GeSi15 [Amm2] | PBE0@PBE | computed direct band gap 1.880 eV
Fe2PtNi [Cmmm] | PET-OMat-S (machine-learned potential) | lowest zone-centre optic mode frequency (negative when imaginary) 113.9 1/cm
HfCrAlC [P63mc], on the lattice of TiCrAlC | PBE | DOS within ~0.2 eV of EF 0.522 states/eV per atom | spin polarization near the Fermi level -34.08 % | maximum local spin moment 0.553 μB
ZrSnTe4 [P-3m1], +1% biaxial strain in the (0001) plane | r2SCAN+D3(BJ) | DOS within ~0.2 eV of EF 0.235 states/eV per atom | strain energy per atom 1.527 meV per atom | mean in-plane normal stress in the tension-positive convention 0.797 GPa
Ti2MoMn [P2/m] | PBEsol | average volume per atom 14.1 A^3/atom
vacancy-ordered double perovskite Cs2PdI6 | PET-OMat-S (machine-learned potential) | average volume per atom 44.0 A^3/atom
CoPd [R-3m] | rSCAN | net magnetization 1.13 μ_B/atom; vs measured: CoPd (phase not stated): saturation moment per atom = 1.16 μB
Ca3Mn2O7 [Cmc21], +1.5% uniaxial deformation along [001] | PBEsol | maximum local spin moment 2.636 μB | strain energy per atom 1.127 meV per atom | σ (uniaxial, tension positive) 2.414 GPa
Mg2Zn3O5 [Imm2], -4.5% uniaxial deformation along [100] | rigid-ion Morse (force field) | average volume per atom 11.7 A^3/atom
Ni20B6Sn3 [Fm-3m], -1.5% uniaxial deformation along [111] | PET-OMat-S (machine-learned potential) | average volume per atom 10.4 A^3/atom; vs measured: unstrained Ni20B6Sn3 (Fm-3m): volume = 10.26 Å³/atom (diffraction)
monoclinic ZrO2 [P21/c], -1.5% biaxial strain in the (010) plane | LDA | largest Zr–ligand distance in the first coordination shell 2.204 angstrom | lattice strain Δd/d0 of the (010) planes 1.101 %
β-Si3N4 | PBE | volumetric mass density 3.132 g/cm^3 | mean NN distance 1.745 angstrom | lattice constant a 7.663 angstrom | length of lattice vector c 2.926 angstrom | minimum nearest-neighbour distance for Si 1.742 angstrom; vs measured: density = 3200 kg/m³ (β), a = 7.61, c = 2.91 Å (β)
SnZnO2 [Pm], at 2 GPa | PBE+D3(BJ) | largest Zn–ligand distance in the first coordination shell 2.120 angstrom | volume strain εV -3.542 %
Au2PdSn2Sb [P-4m2] | LAK | DOS within ~0.2 eV of EF 0.390 states/eV per atom
HfNb2O6 [P-3m1] | MACE-MPA-0 (machine-learned potential) | bulk modulus 280 GPa
Mo2SSe3 [Imm2], -1% (010) biaxial strain | r2SCAN+D3(BJ) | lattice constant a 3.237 angstrom | b lattice parameter 25.83 angstrom | length of lattice vector c 5.606 angstrom | volumetric mass density 6.531 g/cm^3 | mean NN distance 2.477 angstrom | shortest center-to-vertex distance in the S coordination polyhedron 2.398 angstrom
Nb3Pt3SnGeSi2 [Pm] | PET-OMat-S (machine-learned potential) (remark: doubtful: it relaxed to a cell whose proportions differ from the given one's by over 8%) | lowest zone-centre optic mode frequency (negative when imaginary) 68.31 1/cm
Nb4Pd3P8 [P-4m2], at 3 GPa | AM05 | DOS within ~0.4 eV of EF 0.405 states/eV per atom
Ba3In2O6 [I4/mmm], +2.4% uniaxial deformation along [001] | PBE | strain energy per atom 3.630 meV per atom | σ (uniaxial, tension positive) 2.655 GPa
InGaSTe [Pmn21], +3% uniaxial deformation along [100] | PBEsol (remark: doubtful) | computed energy band gap 0.67 eV
InGa2As3 [I-4m2], +2.4% (001) biaxial strain | PBE+D3(BJ) | strain energy per atom 7.924 meV per atom | mean in-plane normal stress in the tension-positive convention 2.034 GPa
SnSi3O8 [P-4m2] | PBEsol | average volume per atom 19.5 A^3/atom
dolomite-type CaCoC2O6 | r2SCAN | net magnetization 0.30 μ_B/atom
NiCu [Cmmm] | PBE | formation energy from the elements 0.07 eV per atom